DFT results

r²SCAN+U+rVV10 gives CrMg3I8 (C2/m, monoclinic) a shortest Cr–I bond length of 2.77 Å and a shortest Mg–I bond length of 2.88 Å.
r²SCAN predicts that Zn2RhMn (I4/mmm, tetragonal) has a Vzz(Mn) of 5.56 ×10²¹ V/m², an EFG asymmetry parameter η at the Mn site of 0.00, an unsigned quadrupole coupling constant (QCC) of Mn of 44.4 MHz, a frequency of the uppermost Mn NQR line of 13.3 MHz, a Vzz(Rh) of 1.61 ×10²¹ V/m² and an EFG asymmetry parameter η at the Rh site of 0.00.
r²SCAN predicts that InPt7Ge2 (I4/mmm, tetragonal) has a width of the energy range where the principal components of Re ε differ in sign of 0.00 eV and a mean interband ε″ (800–2500 nm) of 43.
r²SCAN+rVV10 predicts that C17H16ClNO (P21, monoclinic) has an energy above the convex hull of 199 meV/atom, a cohesive energy (E_coh) of 5.02 eV/atom and a theoretical density of 1.37 g/cm³.
r²SCAN shifted to the HSE06 gap predicts that Cd2SO6H2 (C2/c, monoclinic) has a zero-frequency electronic refractive index of 1.68, a high-frequency dielectric constant of 2.83, an optical constant n at 589 nm of 1.70, a long-wavelength birefringence of 0.020, a birefringence at 589 nm of 0.023 and an Abbe number Vd of 56.
r²SCAN gives PtCo (R-3m, rhombohedral) a magnetic moment of 1.11 Bohr magnetons per atom. Measurements on PtCo (P4/mmm) find a net moment of 1.2 μB/atom.
r²SCAN gives Sc2Rh4ZnSn (R-3m) a G-modulus of 83.4 GPa, a Young's modulus of 215 GPa, a Poisson ratio (ν) of 0.29, a theoretical density of 9.16 g/cm³, a bulk modulus of 172 GPa and a universal anisotropy index A^U of 0.08.
r²SCAN gives TaRh5 (Cmmm) a bulk modulus K of 277 GPa.
r²SCAN predicts that K4Al3Si3O12Cl (P-43n) has a mean Bader charge on potassium atoms of 0.87 e, a mean Bader charge on aluminum atoms of 2.59 e, a mean Bader charge on silicon atoms of 3.34 e, a mean Bader charge on oxygen atoms of -1.70 e and a mean Bader charge on chlorine atoms of -0.86 e.
r²SCAN+rVV10 shifted to the HSE06 gap gives K3LiNp2S6 (C2/m) a zero-frequency electronic refractive index of 2.17, a high-frequency dielectric constant of 4.69, an optical constant n at 589 nm of 2.30, a long-wavelength birefringence of 0.164, a birefringence at 589 nm of 0.263 and a threshold energy for direct absorption of 1 per micrometer of 2.55 eV.
r²SCAN predicts that PtSrP2 (P2/m, monoclinic) has a bare Drude plasma energy of 1.95 eV, an unscreened plasma energy (minimum over polarisation directions) of 1.22 eV, a lowest plasmon excitation energy of 15.77 eV, an onset of interband transitions of 0.70 eV, a solar absorptance of an opaque sample of 62 % and a visible light transmission (VLT) through a 10 nm film of 33 %.
r²SCAN gives ZrNi2Si (P63/mmc, hexagonal) a reflectivity at 450 nm of 43 %, a reflectivity at 550 nm of 47 %, a reflectivity at 633 nm of 40 % and a reflectivity at 650 nm of 39 %.